Calculated properties

Cd2Hg3Te5 (R3m, #160), -3% isotropic strain within the (0001) plane / SevenNet-l3i5 (machine-learned potential) / cell volume per atom: 35.4 Å³ per atom
AlBNP (Pmm2, #25), uniaxial strain ∥ [001]: +1.2% / DFT-LDA / cell volume per atom: 10.9 Å³ per atom
LiNbF6 (Fm-3m, #225) / SevenNet-l3i5+D3(BJ) (machine-learned potential) / cell volume per atom: 15.4 Å³ per atom
2H delafossite CuAlO2, under 12 GPa / rigid-ion Morse (force field) / cell volume per atom: 9.3 Å³ per atom; vs measured: CuAlO2 (P63/mmc) at ambient pressure: volume = 9.99 Å³/atom (diffraction)
InGa3N3As (Cm, #8) / r2SCAN+SOC / cell volume per atom: 15.0 Å³ per atom
Ge3Si3C2 (Pmm2), at 4.5 GPa / SevenNet-0 (machine-learned potential) (remark: doubtful: it relaxed to a cell whose proportions differ from the given one's by over 8%) / cell volume per atom: 15.2 Å³ per atom
Bi4As2Se3O (Cm, #8) / HISS / cell volume per atom: 27.0 Å³ per atom
VCr7 (I4/mmm, #139) / AM05 / cell volume per atom: 11.3 Å³ per atom